Benchmark for kusachiite (Bi2CuO4)

Density: calculated: DFT (PBEsol) 8.77 g/cm³; HSE06 hybrid DFT 8.45 g/cm³; r2SCAN+U 8.57 g/cm³; r2SCAN meta-GGA 8.58 g/cm³; r2SCAN+rVV10 8.78 g/cm³; r2SCAN+U+rVV10 8.76 g/cm³ | experiment: 8.5 g/cm³ (kusachiite); 8.56 g/cm³
Static dielectric constant: calculated: PBEsol+U 22.4 | experiment: 18 (single crystal, in the basal plane, parallel-plate capacitance); 30 (single crystal, along c, parallel-plate capacitance)
Volume: calculated: r2SCAN+rVV10 14.73 Å³/atom; r2SCAN+U+rVV10 14.76 Å³/atom; r2SCAN meta-GGA 15.08 Å³/atom; r2SCAN+U 15.11 Å³/atom; DFT (PBEsol) 14.75 Å³/atom; HSE06 hybrid DFT 15.32 Å³/atom | experiment: 14.90 Å³/atom (diffraction); 14.96 Å³/atom (30 K, diffraction); 15.04 Å³/atom (diffraction); 14.96 Å³/atom (75 K, diffraction)
Band gap: calculated: r2SCAN+U 1.81 eV; HSE06 hybrid DFT 3.09 eV; r2SCAN+rVV10 1.26 eV; r2SCAN+U+rVV10 1.75 eV; DFT (PBEsol) 0.49 eV; r2SCAN meta-GGA 1.32 eV | experiment: 1.72 eV (JCPDS 84-1969 phase, powder, UV-vis diffuse reflectance)